the (110) Heusler Fe2SnTi surface (space group Fm-3m) (8.4 Å film) was studied in DFT (LDA), where its net magnetic moment μ equals 0.21 μB/atom. the (10-10) CrFeTe2 surface (space group P-3m1) (13.9 Å film) was studied in DFT-PBE, where its net magnetic moment μ equals 1.07 μB/atom. A two-dimensional crystal of Mn2P2S3Te3 (space group Cm) (1 layer) was studied in rev-vdW-DF2, where its net magnetic moment μ equals 0.88 μB/atom. the (110) L10 FeNi surface (10.5 Å film) was studied in DFT-PBEsol, where its net magnetic moment μ equals 1.68 μB/atom. Within DFT-PBEsol, the (11-20) Cr3SeTe2 surface (space group P-6m2) (7.6 Å film) is found to have a net magnetic moment μ of 1.98 μB/atom. Within DFT-PBEsol, CsErSSe3 (space group Aem2) (remark: not the ground state) is found to have a net magnetic moment μ of 0.46 μB/atom. Within RPBE, the (0001) Mn3Sn surface (space group P63/mmc) (4.2 Å film) is found to have a net magnetic moment μ of 2.27 μB/atom. A (110)-oriented film of GaMn (about 9 Å thick ({100} on the underlying cubic axes), with Pt for the outermost Ga) was studied in DFT-PBEsol, where its net magnetic moment μ equals 1.50 μB/atom. Measurements on Fe3Sn (P63/mmc) find a net moment of 1.7 μB/atom (at 2 K, by SQUID magnetometry, on a single crystal). Within RPBE, Fe3Sn (space group Fm-3m) is found to have a net magnetic moment μ of 1.55 μB/atom. Ga3FeO6 (space group R3) was studied in SCAN, where its net magnetic moment μ equals 0.50 μB/atom. Within revTPSS, FeMnSb (space group P-62m) is found to have a net magnetic moment μ of 1.65 μB/atom. Within r2SCAN+rVV10, the (100) NbO4V surface (space group Imm2) (4.0 Å film) is found to have a net magnetic moment μ of 0.33 μB/atom. the (001) Fe surface (space group Im-3m) (13.8 Å film) was studied in WC, where its net magnetic moment μ equals 2.12 μB/atom. Within DFT-PBEsol, the (010) B2CoFe surface (space group Pmc21) (3.9 Å film) is found to have a net magnetic moment μ of 0.76 μB/atom. Ti2VFe3 (space group P-3m1) was studied in DFT-PBE, where its net magnetic moment μ equals 0.09 μB/atom. Within DFT (r2SCAN), MnS2 (space group Pa-3) is found to have a net magnetic moment μ of 0.33 μB/atom. Within DFT-PBE, a (110)-oriented film of CoFe (about 10 Å thick, with Pt for the outermost Fe) is found to have a net magnetic moment μ of 1.74 μB/atom. A (111) film of Ni (about 10 Å thick) was studied in DFT-PBE, where its net magnetic moment μ equals 0.66 μB/atom. Within DFT (r2SCAN), a (111)-oriented film of FeNi3 (about 8 Å thick, with Co for the outermost Ni) is found to have a net magnetic moment μ of 1.67 μB/atom. Within DFT-PBEsol, the (0001) surface of Fe2O3 (space group R-3c) (8.9 Å film) is found to have a net magnetic moment μ of 1.20 μB/atom. Within DFT-PBEsol, the (001) surface of CoRu (space group Cmcm) (5.9 Å film) is found to have a net magnetic moment μ of 0.59 μB/atom. A two-dimensional crystal of S2Se2VZr (space group Pm) (1 layer) was studied in vdW-DF2, where its net magnetic moment μ equals 0.18 μB/atom. Within DFT-PBE, HfO4V (space group I-4m2) is found to have a net magnetic moment μ of 0.17 μB/atom. Measurements on BaFeO3 (Pm-3m) find a saturation moment per atom of 0.7 μB (cubic perovskite, powder, in a saturating field, magnetisation). BaFeO3 (space group Pm-3m) was studied in DFT (r2SCAN), where its net magnetic moment μ equals 0.80 μB/atom. A (001)-oriented film of CoRh (about 8 Å thick ({10-11} on the underlying hexagonal axes), with Ru for the outermost Co) was studied in DFT (LDA), where its net magnetic moment μ equals 0.32 μB/atom. The (110) surface of Heusler TiCo2Sn (space group Fm-3m) (4.3 Å film) was studied in DFT (LDA), where its net magnetic moment μ equals 0.00 μB/atom. the (110) CuMnZn2 surface (space group P4/mmm) (5.8 Å film) was studied in DFT-PBE, where its net magnetic moment μ equals 0.80 μB/atom. the (110) CsH6KMn surface (space group F-43m) (12.0 Å film) was studied in DFT-PBE, where its net magnetic moment μ equals 0.33 μB/atom. GeNi2Pd3Si2V (space group Pm) was studied in DFT-PBEsol, where its net magnetic moment μ equals 0.16 μB/atom. The (001) surface of Co (space group Fm-3m) (8.7 Å film) was studied in revPBE, where its net magnetic moment μ equals 1.72 μB/atom. Within DFT-PBEsol, Mn2S3Sc (space group Immm) is found to have a net magnetic moment μ of 1.47 μB/atom. A (010) film of TaTiSi2 (about 10 Å thick (on the ordered crystal's own axes), with V for the outermost Ta) was studied in DFT (LDA), where its net magnetic moment μ equals 0.23 μB/atom.